ordered W0.5Mo0.5O3 (Pmn21, No. 31), 2D form, 1-layer slab by r²SCAN0 → theoretical minimum direct band gap 4.386 eV
Sn2Ge2SSe3 (Pm) by DFT-LDA → theoretical minimum direct band gap 0.929 eV
In5P2As2Sb (Imm2), (100) surface, 6.6 Å film by DFT (PBE) → theoretical minimum direct band gap 0.764 eV
(11-20)-oriented ordered Sn0.25Si0.75 surface (R3m, No. 160), 8.1 Å film with H-terminated surfaces by HSEsol → theoretical minimum direct band gap 1.712 eV
(0 1 0)-oriented AlGa3N2P2 surface (Cm, No. 8), 8.8 Å thick by DFT (PBE) → theoretical minimum direct band gap 1.555 eV
(1 0 0)-oriented anatase O2Ti surface, 5.7 Å thick by hybrid DFT (HSE06) → theoretical minimum direct band gap 4.147 eV; vs experimental value: bulk O2Ti (anatase, I41/amd): smallest direct gap = 3.5 eV
AlKMo2O8 (P-3m1, No. 164) by DFT (PBEsol) → theoretical minimum direct band gap 3.883 eV
HfO2 (P42/nmc), (100) surface, 3.6 Å film by HSE06@PBE → theoretical minimum direct band gap 5.663 eV; vs experimental value: bulk HfO2 (monoclinic, P21/c): smallest direct gap = 5.61 eV (powder, 300 K, diffuse reflectance)
(0 1 0)-oriented ordered Mg0.5Zn0.5O surface (Pmc21, No. 26), 11.2 Å thick by optB86b-vdW → theoretical minimum direct band gap 1.741 eV; vs experimental value: Mg0.5Zn0.5O (alloy, P63mc): band gap = 4.5 eV (film)
BN (P-6m2, No. 187), 2D form, 1-layer slab by PBE0@PBE → theoretical minimum direct band gap 6.830 eV; vs experimental value: BN (hexagonal (layered), P63/mmc): smallest direct gap = 6.42 eV (film, 300 K, photocurrent excitation spectroscopy)
InGaO3, (100) film, about 13 Å thick (on the ordered crystal's own axes), with Al for the outermost In by HSE06@PBE → theoretical minimum direct band gap 3.669 eV
(11-20)-oriented BiRh2SbZr2 surface (R3m, No. 160), 9.0 Å thick by HSE06@PBE → theoretical minimum direct band gap 0.506 eV